TlSe-type GaInSe2 | HISS+SOC | mean atomic volume 26.0 Å^3/atom
triclinic C4H20B4Cl2N2O6 (No. 2), at 0.5 GPa | HSE06+BSE | binding energy of the lowest zero-momentum exciton 2.385 eV | EX (lowest bright state) 3.642 eV | refractive index at 589 nm including excitonic effects 1.687
rhombohedral Al3O12Sc3W (No. 146) | CHGNet 0.3.0+D3(BJ) (machine-learned potential) (remark: without LO-TO splitting) | highest-frequency Γ mode without LO–TO splitting 869 cm^-1
orthorhombic Lu2O3 (lutetia) (No. 63) | DFT-PBEsol | mean atomic volume 12.4 Å^3/atom; vs measured: Lu2O3 (I213): volume 14.02 Å³/atom (diffraction)
tetragonal CuMgRbTe2 (No. 119), uniaxial strain ∥ [110]: +3% | DFT-HSE06 (remark: doubtful) | hole conductivity effective mass (directional harmonic mean) 0.672 m₀
orthorhombic AlCu2Fe4Hf4In3Rh2 (No. 42), under biaxial strain of +1% in the (001) plane, other dimensions fixed | DFT-PBEsol | mean nearest-neighbour (NN) spacing 2.650 angstrom | shortest center-to-vertex distance in the Al coordination polyhedron 2.583 angstrom | longest Al–X distance (X = first-shell neighbor) 2.651 angstrom
monoclinic As2CaO8Ti (No. 12) | DFT-PBEsol | median energy of optical excitations 7.423 eV
orthorhombic C2Fe4GeSc2Si (No. 38) | DFT-r2SCAN | mean atomic volume 12.2 Å^3/atom
rhombohedral C2Cr3N5Zr4 (No. 160) | DFT (LDA) (remark: doubtful: it includes the strain energy of another functional's geometry) | enthalpy of formation -1.31 eV per atom
Ta2Al3Ti2 (R-3m) | HISS | DOS near EF (about ±0.2 eV) 0.628 states/eV per atom | C11 221.5 GPa | C12 119.5 GPa | C13 82.26 GPa | C33 277.9 GPa | C44 47.37 GPa
orthorhombic As4BGa4P (No. 44) | GFN1-xTB (tight binding) (remark: without LO-TO splitting) | highest-frequency Γ mode without LO–TO splitting 532 cm^-1
trigonal Mg2Pb4Se5Te (No. 164), (11-20) biaxial strain, ε = +1.2% | PET-OMAD-S (machine-learned potential) | mean atomic volume 26.9 Å^3/atom
tetragonal Ag2CuInS4 (No. 121), (001) biaxial strain, ε = +0.8% | DFT-r2SCAN | a-axis length 5.505 angstrom | lattice constant c 11.62 angstrom | ρ_calc 4.927 g/cm³ | mean nearest-neighbour (NN) spacing 2.348 angstrom | shortest center-to-vertex distance in the Ag coordination polyhedron 2.490 angstrom | longest Ag–X distance (X = first-shell neighbor) 2.490 angstrom
C7H5Br2NO2 (P-1), at 3 GPa | r2SCAN+D3(BJ) (remark: doubtful) | effective mass of electrons 5.02 m₀
Sc4Pd5In (P4/mmm) | BLYP (remark: doubtful: it includes the strain energy of another functional's geometry) | enthalpy of formation -0.86 eV per atom
trigonal Cd2Mg6S5Te3 (No. 156) | DFT-PBEsol | computed smallest direct gap 0.503 eV